Computed values

| formula | symmetry | case | method | remark | result | lab value |
|---|---|---|---|---|---|---|
| Fe2Na2CsF7 | #139 | - | r2SCAN | - | max. atomic spin moment ms 3.670 Bohr magnetons | - |
| Mn3CoLi2O8 | #160 | biaxial ε∥ = +1%, (0001) plane | PBEsol | - | max. atomic spin moment ms 2.403 Bohr magnetons; E_strain 1.799 meV atom⁻¹; mean in-plane normal stress in the tension-positive convention 3.095 GPa | - |
| VCoHgO4 | #63 | - | PBE+U | - | max. atomic spin moment ms 2.740 Bohr magnetons | - |
| Mo6Co4Ni2B | Fd-3m | - | PBE | - | max. atomic spin moment ms 0.000 Bohr magnetons | - |
| HgMnRbCsF6 | #129 | - | PBE+U | - | max. atomic spin moment ms 4.675 Bohr magnetons | - |
| rhombohedral CrBr3 | - | uniaxial strain ∥ [1-100]: -1.5% | rev-vdW-DF2 | - | max. atomic spin moment ms 2.900 Bohr magnetons; E_strain 1.098 meV atom⁻¹; uniaxial stress (tension positive) -0.849 GPa | unstrained CrBr3 (rhombohedral BiI3 type, R-3): ordered moment 2.83 μB (for Cr, polarized neutron diffraction) |
| SnMn3P4O16 | #6 | - | r2SCAN | - | max. atomic spin moment ms 4.480 Bohr magnetons | - |
| Al2TiLa3O9 | #123 | - | LAK | doubtful | max. atomic spin moment ms 0.658 Bohr magnetons | - |
| CoLi2Cl4 | #65 | - | r²SCAN+rVV10 | - | max. atomic spin moment ms 2.583 Bohr magnetons | ordered moment 2.19 μB (low temperature orthorhombic, for Co, 3.5 K, neutron powder diffraction) |
| cubic MnRbF3 | - | +3% strain along [110], no Poisson relaxation | r2SCAN | - | max. atomic spin moment ms 4.558 Bohr magnetons | - |
| Cr3NaN | P-4m2 | - | HSE03 | - | max. atomic spin moment ms 2.930 Bohr magnetons | - |
| VNiLu2O6 | #14 | - | r2SCAN | - | max. atomic spin moment ms 1.630 Bohr magnetons | - |
| V2CaBa2O8 | #166 | - | r2SCAN | - | max. atomic spin moment ms 0.000 Bohr magnetons | - |
| MnPS3 | #12 | biaxial ε∥ = +2%, (001) plane | AM05 | - | max. atomic spin moment ms 4.243 Bohr magnetons | unstrained MnPS3 (C2/m): ordered moment 4.43 μB (for Mn, by neutron diffraction) |
| V2Ti4Sr3O15 | #1 | - | PBE+U | - | max. atomic spin moment ms 1.130 Bohr magnetons | - |
| GdTiO3 | Pnma | - | PBE+U | - | max. atomic spin moment ms 6.800 Bohr magnetons | - |